Task: estimate the MS2 result for HgC4N2H4Br2 (100) [C2/m] (11.9 Å thin film).
Answer: computed E_g 2.28 eV

Q: What does HSE06 give for Ga substituting for Zn in ilmenite-type ZnSiO3 [R-3] (1 in 8) (remark: doubtful: it includes the strain energy of another functional's geometry)?
A: The energy of substitution is 2.13 eV.

Task: estimate the LDA result for a free-standing 2D crystal of In2PbF4.
Answer: EA 2.65 eV

Task: estimate the r2SCAN result for the neutral aluminum vacancy in TaFe2Al [P4/mmm] (32 atoms/cell).
Answer: mean radial displacement of the defect's first coordination shell (positive outward) 0.021 angstrom and largest displacement of a host atom 0.070 angstrom

Task: estimate the r2SCAN result for the (11-20) surface of La3ZnIn2 [P-3m1] (8.1 Å film).
Answer: DOS near E_F (about ±0.2 eV) 1.022 states/eV per atom

Task: estimate the PBEsol result for V4O2H7F [P1].
Answer: bulk modulus 64 GPa

Task: estimate the rVV10 result for an antimony-on-sulfur substitution (site 3 of 4) in Pt4S4Se3Te [Pm] (substitution level 1/8).
Answer: DOS near E_F (about ±0.4 eV) 0.288 states/eV per atom

Task: estimate the PBEsol result for orthorhombic inverse perovskite Ca3SiO [Pnma] (remark: doubtful: the gap is so narrow that the bands may be crossed or inverted).
Answer: computed E_g 0.05 eV
In the lab, it shows a band gap of 0.87 eV (powder, diffuse reflectance).

Q: What does r2SCAN give for ZrIr2Co [C2/m]?
A: The V/N is 14.6 Å^3/atom.

Q: What does PBEsol give for Nb8Ge (100) [Fmmm] (9.2 Å thin film)?
A: The surface formation energy is 2.25 J/m2.

Q: What does r2SCAN give for a mercury-on-aluminum substitution in CoAlF6 [R-3] (substitution level 1/4) (remark: doubtful: two programs disagree under PBEsol)?
A: The lattice parameter a is 4.913 angstrom.

Q: What does PET-MAD-S 1.6 (machine-learned potential) give for RbTlIn2I3Cl [Pm]?
A: The formation energy is -1.05 eV per atom.

Q: What does r2SCAN give for a (110)-oriented slab of Al2PAs (~8 Å thick, outermost As replaced by Sb)?
A: The E_vac − E_VBM is 5.58 eV.

Q: What does HSE06+D3(BJ) give for a free-standing 2D crystal of NpI3 [Cmcm] (1 ML)?
A: The EA is 3.71 eV.

Q: What does HSE06 give for a neutral Sc vacancy (site 2 of 2) in Sc2InN3 [C2/c] (36-atom cell)?
A: The computed highest occupied to lowest unoccupied eigenvalue gap is 0.000 eV.

Q: What does mBEEF give for Pt2Al (100) [Pnma] (5.4 Å thin film)?
A: The computed E_g is 0.00 eV.